We ran DFT-PBEsol on SnTe (space group Pnma) and found that its average volume per atom is 30 Å3/atom. In experiments on SnTe (Fm-3m), the volume is 31.11 Å³/atom (diffraction).
We ran DD-r²SCANH on α-cristobalite SiO2 (space group P41212) ((110) biaxial strain, ε = +1%) and found that its calculated minimum direct band gap is 10.48 eV. As measured, unstrained SiO2 (P42/mnm) has an optical gap of 8.75 eV (single crystal, 290 K, optical absorption threshold).
We ran DD-r²SCANH on Ga2Al3P3Sb2 (space group Imm2) and found that its calculated energy band gap is 1.6 eV.
We ran HSE06+D3(BJ) on Sn2PtS3Se3 (space group P3m1) (2 GPa) and found that its average volume per atom is 21 Å3/atom.
When CaCuTeF (space group P4/nmm) ((001) biaxial strain, ε = -1.5%) is calculated with DFT-HSE06 (remark: without LO-TO splitting), the highest phonon wavenumber at q = 0 (without LO–TO splitting) is 295 cm^-1.
We ran SCAN on Na4BrCl3 (space group Pm-3m) (remark: doubtful: it includes the strain energy of another functional's geometry) and found that its mixing enthalpy with respect to Fm-3m NaBr and Fm-3m NaCl is 10.51 meV/atom.
We ran HISS on TaHfSi (space group Fmmm) and found that its average volume per atom is 17 Å3/atom.
When Ag2CdSiO4 (space group I-42m) is calculated with DD-r²SCANH, the calculated energy band gap is 2.4 eV.